Task: estimate the HSE result for Ca2ScAg3 in P4/mmm.
Answer: density of electronic states g(E) within roughly 0.2 eV on either side of the Fermi level 0.547 states/eV per atom

Task: estimate the r²SCAN result for Sn2Si3C4Ge in R3m (pressure: 3 GPa).
Answer: lowest ω_opt(Γ) (< 0 if imaginary) 68.23 cm^-1

Task: estimate the r²SCAN result for NbMo7 in Im-3m.
Answer: density of electronic states g(E) within roughly 0.2 eV on either side of the Fermi level 0.572 states/eV per atom

Q: What does optB88-vdW give for Sn5GeS2Se2Te2 in Cm?
A: The atomic volume is 29.7 A^3/atom.

Q: What does vdW-DF-cx give for Ti2Au in I4/mmm?
A: The atomic volume is 16.6 A^3/atom.

Q: What does revTPSS give for B3P2Sb in P3m1 (+1.5% biaxial strain in the (0001) plane, other dimensions held)?
A: The computed minimum vertical band gap is 1.352 eV.

Task: estimate the r²SCAN result for Lu2AlSi2 in Immm.
Answer: mass per unit volume 7.623 g/cm^3, mean nearest-neighbour (NN) spacing 2.633 angstrom, lattice parameter a 3.998 angstrom, length of lattice vector b 5.618 angstrom, lattice constant c 8.400 angstrom and average nearest-neighbor distance at the 15-coordinate Lu site 3.203 angstrom
In the lab, Lu2AlSi2 (Immm) shows a = 4.001, b = 5.662, c = 8.416 Å (diffraction, on the paper's own axes).

Task: estimate the GGA-PBEsol result for Ni2In-type CaH2 in P63/mmc (started as Cmcm).
Answer: bulk modulus 53 GPa